{"formula": "AlCa4Zn", "sg": "P4/mmm, No. 123", "xc": "r2SCAN", "volume [Å³/atom]": 30.8}
{"formula": "Mg2O4Si", "sg": "P-3m1, No. 164", "measured": "Mg2O4Si (Pnma): volume = 10.33 Å³/atom (298 K, diffraction)", "xc": "r2SCAN", "volume [Å³/atom]": 10.4}
{"formula": "Br2I4Rb2Zr", "sg": "I4/mmm, No. 139", "xc": "r2SCAN+rVV10", "volume [Å³/atom]": 39.1}
{"formula": "AlCoFe4", "sg": "P4/mmm, No. 123", "xc": "r2SCAN", "volume [Å³/atom]": 11.9}
{"formula": "IrLa4Si", "sg": "P21/m, No. 11", "xc": "r2SCAN", "volume [Å³/atom]": 30.4}
{"formula": "B2Ir5Sc2Ti", "sg": "P4/mbm, No. 127", "xc": "r2SCAN", "volume [Å³/atom]": 13.6}
{"formula": "CdPSe2S", "sg": "C2/m", "xc": "r2SCAN+rVV10", "volume [Å³/atom]": 24.0}
{"formula": "CdHg2K2Se4", "sg": "C2/m, No. 12", "xc": "r2SCAN+rVV10", "volume [Å³/atom]": 27.8}